- NaCl-type GaN: DFT (LDA) cell volume per atom 9.3 Å^3/atom [measured: GaN (P63mc): volume 11.52 Å³/atom (diffraction)]
- TaNbAu3 (Cmcm): r2SCAN-L cell volume per atom 17.7 Å^3/atom
- LaRh2PtB (P4/mmm): PET-OMat-S (machine-learned potential) cell volume per atom 16.1 Å^3/atom
- ordered BaSn0.75Ge0.25O3 (P1): DFT-PBEsol cell volume per atom 18.0 Å^3/atom
- WHfSi2C4 (P3m1): MS-PBEl cell volume per atom 12.3 Å^3/atom
- Cu2PtAl3 (Cmmm): DFT (r2SCAN) cell volume per atom 13.6 Å^3/atom
- Sc2TiRh3 (Cmmm): MACE-MPA-0 (machine-learned potential) cell volume per atom 16.2 Å^3/atom
- NaF (P63/mmc): PBEsol+D3 cell volume per atom 14.8 Å^3/atom [measured: NaF (Fm-3m): volume 12.49 Å³/atom (341 K, diffraction)]
- ordered Na0.5Li0.5Cl0.5I0.5 (Cc): DFT (r2SCAN) cell volume per atom 30.4 Å^3/atom
- MgLaNi2Ga2 (C2/m): hybrid DFT (HSE06) cell volume per atom 18.2 Å^3/atom
- CuO (P4_2/mmc): TM cell volume per atom 10.8 Å^3/atom [measured: CuO (C2/c): volume 10.11 Å³/atom (diffraction)]
- Ca2LiPSe (P4/mmm), ε_biax = -1.5% in the (001) plane: DFT (LDA) cell volume per atom 23.8 Å^3/atom